DFT results

HSE06 run on boron monoarsenide, free-standing 2D crystal finished: theoretical smallest direct gap = 1.175 eV
HSE06@PBE run on ilmenite-type zinc tin trioxide finished: theoretical smallest direct gap = 3.353 eV; vs observed: band gap = 3.7 eV (powder, optical absorption)
HSE06 run on LaAlO3 (P3m1), on the lattice of LaScO3 finished: theoretical smallest direct gap = 3.363 eV; vs observed: unstrained LaAlO3 (R-3c): band gap = 5.6 eV (single crystal, optical measurement)
TASK run on BST 50/50 (P4/mmm), uniaxial strain ε = -2.4% along [100] finished: theoretical smallest direct gap = 2.612 eV; vs observed: BaSrTi2O6 (alloy, Pm-3m): smallest direct gap = 3.96 eV (film, optical transmittance)
HSE06@PBE run on hexagonal GST147, -0.8% isotropic strain within the (0001) plane (remark: doubtful: the step to a band edge, which was taken from another method's bands, may not hold here) finished: theoretical smallest direct gap = 0.346 eV
PW91 run on phosphorus(III) iodide, free-standing 2D crystal finished: theoretical smallest direct gap = 2.037 eV
PBE run on Ba2BiTaS6 (Fm-3m), P = 2 GPa finished: theoretical smallest direct gap = 1.106 eV
HSE03 run on MgGeN2 (R3m) finished: theoretical smallest direct gap = 1.413 eV; vs observed: MgGeN2 (Pna21): band gap = 4.28 eV (film, optical transmittance)